Simulation summary

- In2BAs3 in P3m1: HISS computed HOMO-LUMO gap 0.025 eV
- ordered ZnS0.75Te0.25 in No. 8, As-for-S substitution (As_S) (site 5 of 6), site fraction 1/12: r2SCANh computed HOMO-LUMO gap 0.000 eV
- In3Ga4As2Sb5 in P1, neutral As vacancy (next to 3 Ga and 1 In), 28-atom cell: r2SCAN computed HOMO-LUMO gap 0.000 eV
- dolerophanite (Cu2SO5): HISS computed HOMO-LUMO gap 4.181 eV, maximum local spin moment 0.800 μ_B; vs measured: ordered moment = 0.86 μB (monoclinic dolerophanite, for Cu, 1.5 K, neutron powder diffraction)
- Al1 As5 In5 Sb1 in No. 156, neutral In self-interstitial (In_i), calculated in a cell of 36 atoms: TPSS computed HOMO-LUMO gap 0.000 eV
- Pb3O4 in P42/mbc, Tl substituting for Pb (3-fold site), 1 in 12: N12 computed HOMO-LUMO gap 0.000 eV
- Br4 Fe1 Li2 in No. 65: PBEsol computed HOMO-LUMO gap 0.000 eV
- BaSb2B2O7 in R32, Ge substituting for Sb, 1 in 8: DD-r2SCANH computed HOMO-LUMO gap 3.087 eV, net μ_spin per cell 1 μ_B, maximum local spin moment 0.124 μ_B
- In1 Te1 in No. 140, Sr-for-In substitution (Sr_In) (4-fold site), site fraction 1/16: WC computed HOMO-LUMO gap 0.000 eV
- Cd1 O1 in No. 87, neutral vacant Cd site (Va_Cd), calculated in a cell of 24 atoms: DD-PBE0 computed HOMO-LUMO gap 0.760 eV, net μ_spin per cell 2 μ_B, maximum local spin moment 0.701 μ_B
- Al1 As6 In5 in No. 5, neutral As-on-In antisite (As_In) (site 4 of 5), calculated in a cell of 36 atoms: MS-B86bl computed HOMO-LUMO gap 0.000 eV
- LiTaIrAl in F-43m, neutral Ta-on-Li antisite, 32-atom cell: HSE06 computed HOMO-LUMO gap 0.000 eV, maximum local spin moment 0.798 μ_B